First-principles data

We ran r²SCAN on Pt2Si in I4/mmm and found that its mean atomic volume is 15 Å^3/atom. Experimentally, it has a volume of 15.49 Å³/atom (diffraction).

We ran PET-OMat-S (machine-learned potential) on tetragonal Ba₂Li₂CoO₂Se₂ in I4/mmm, tetragonal (remark: doubtful: it relaxed to a cell whose proportions differ from the given one's by over 8%) and found that its mean atomic volume is 20 Å^3/atom.

When tetragonal Sc₂HfCu in P4/mmm, tetragonal is calculated with OFR2, the mean atomic volume is 20 Å^3/atom.

When monoclinic Lu₃HfPd₄ in Cm, monoclinic ([001] axis strained uniaxially by -0.8%) is calculated with PBEsol, the mean atomic volume is 20 Å^3/atom.

We ran MACE-MPA-0 (machine-learned potential) on rhombohedral NbRu₃Si₄ in R3, rhombohedral and found that its mean atomic volume is 14 Å^3/atom.

When rhombohedral In₃Al₂AsSb₄ in R3m, rhombohedral (2 GPa) is calculated with HSE06, the mean atomic volume is 30 Å^3/atom.

When rhombohedral ordered Mg₀.₂Cd₀.₈Te in R3m, rhombohedral is calculated with SG4, the mean atomic volume is 34 Å^3/atom.

When orthorhombic gallium monoxide in Immm, orthorhombic is calculated with SevenNet-l3i5 (machine-learned potential), the mean atomic volume is 14 Å^3/atom.

We ran PBEsol on Ba2VO4 in I4/mmm and found that its mean atomic volume is 14 Å^3/atom.

We ran r²SCAN on Na2SnH6 in Fm-3m and found that its mean atomic volume is 12 Å^3/atom.

When hexagonal Sb2Te in P-3m1 is calculated with rVV10, the mean atomic volume is 34 Å^3/atom.

We ran PBEsol on tetragonal Ga₄SbAsBi₂ in I4̄, tetragonal and found that its mean atomic volume is 28 Å^3/atom.

We ran mBEEF on Hg4Se2STe in Pm and found that its mean atomic volume is 30 Å^3/atom.

When Heusler Co₂MnGa ((111) plane strained biaxially by -1%) is calculated with HSE06 (remark: doubtful), the mean atomic volume is 13 Å^3/atom.

We ran GFN1-xTB (tight binding) on orthorhombic InAl₂P₃ in Imm2, orthorhombic ((001) plane strained biaxially by +2.4%) and found that its mean atomic volume is 23 Å^3/atom.

We ran PBEsol on spinel germanium nitride (2.5 GPa) and found that its mean atomic volume is 10 Å^3/atom.

When orthorhombic Ti₂ZnGa₅ in Cmmm, orthorhombic is calculated with PBEsol, the mean atomic volume is 15 Å^3/atom.

We ran PBEsol on tetragonal Hf₄Co in I4/m, tetragonal (6 GPa) and found that its mean atomic volume is 18 Å^3/atom.

We ran PET-OMat-S (machine-learned potential) on rutile-type zirconia and found that its mean atomic volume is 13 Å^3/atom. In experiments on ZrO2 (P21/c), the volume is 11.73 Å³/atom (298 K, diffraction).

When L10 NbIr ([100] axis strained uniaxially by -0.5%) is calculated with HSE06, the mean atomic volume is 16 Å^3/atom. Measurements on unstrained NbIr (P4/mmm) find a volume of 15.65 Å³/atom (diffraction).

When 3R-tungsten disulfide in R3m, rhombohedral is calculated with GFN1-xTB (tight binding) (remark: doubtful: it relaxed to a cell whose proportions differ from the given one's by over 8%), the mean atomic volume is 17 Å^3/atom. Experimentally, it has a volume of 17.74 Å³/atom (diffraction).

When infinite-layer LaNiO₂ ((001) plane strained biaxially by -0.8%) is calculated with HSEsol (remark: doubtful), the mean atomic volume is 13 Å^3/atom.

When orthorhombic Hf₂AuB₂ in Cmmm, orthorhombic is calculated with PBEsol, the mean atomic volume is 13 Å^3/atom.

When HfWTi2C4 in R3m is calculated with vdW-DF3-opt1, the mean atomic volume is 11 Å^3/atom.